First-principles data

Compound & Symmetry & Case & Method & Remark & Result & lab value \\
\hline
monoclinic ordered InGaS2.5Se0.5 & C2 & - & HSE06 & doubtful: the cell isn't fully relaxed & calculated lowest direct bandgap 1.071 eV; harmonic average of the effective mass of holes over crystal directions 0.690 m_0 & - \\
H4CuO2Cl2 & Pmna & at 7.5 GPa & r²SCAN+rVV10 & doubtful & harmonic average of the effective mass of holes over crystal directions 2.731 m_0 & - \\
tetragonal Al4CoIr5 & P4/mmm & 20 GPa & LDA & - & magnetization M 0.25 Bohr magnetons per atom & - \\
monoclinic ordered YIn0.5Al0.5N2 & C2/m & - & PET-OMat-S+D3(BJ) (machine-learned potential) & - & modulus of rigidity (Hill average) 88.35 GPa; E_Hill 226.5 GPa; Poisson's ratio from the Hill-averaged bulk and shear moduli 0.282; speed of sound (longitudinal, polycrystalline) 6.796 km s⁻¹; transverse acoustic velocity v_T in polycrystalline form 3.746 km s⁻¹; Debye temperature Θ_D from the average sound velocity 537.2 K & - \\
tetragonal Co2LaB2 & I4/mmm & - & OFR2 & - & density of states within about 0.2 eV of the Fermi energy 0.436 states/eV per atom & - \\
tetragonal Ru2V3 & P4/mmm & biaxial ε_∥ = -1%, (110) plane & SevenNet-0 (machine-learned potential) & - & volume 13.5 Å³/atom & - \\
NbPt2 & Immm & - & r²SCAN+rVV10 & - & density of states within about 0.2 eV of the Fermi energy 0.513 states/eV per atom; avg. Fermi velocity v_F 6.522 10⁵ m/s & - \\
trigonal ordered BaAl0.5Ga0.5SnH & P3m1 & +2.25% strain along the [0001] axis, no transverse cell relaxation & PBEsol & - & effective mass of electrons 0.07 m_0 & - \\
monoclinic MoScMg2O6 & C2/m & - & LDA & doubtful: it includes the strain energy of another functional's geometry & E_form -2.88 eV per atom & - \\
triclinic C10H10Cl2HgN6O2 & P-1 & 6 GPa & HSE06+D3(BJ) & - & volume 9.0 Å³/atom & C10H10Cl2HgN6O2 (P-1) at ambient pressure: volume 11.54 Å³/atom (298 K, diffraction) \\
orthorhombic AuSi2 & Pbca & - & r²SCAN & - & E_form 0.12 eV per atom & - \\
Pb3Zn3Se4Te2 & P3m1 & - & AM05 & - & effective mass of electrons 0.65 m_0 & - \\
tetragonal AlRu12Si3 & P4/mmm & - & MACE-MPA-0 (machine-learned potential) & - & volume 13.7 Å³/atom & - \\
orthorhombic HgCd2O3 & Imm2 & - & MACE-MPA-0 (machine-learned potential) & - & lowest Γ-point phonon frequency excluding acoustic modes (imaginary reported as negative) 33.85 cm-1 & - \\
tetragonal CuPdSrAsSb & P4/nmm & - & MS-B86bl & doubtful & density of states within about 0.2 eV of the Fermi energy 0.373 states/eV per atom & - \\
Ti3Br2Cl4 & P3m1 & - & GW (G0W0 from HSE06) & - & calculated band gap 1.06 eV & - \\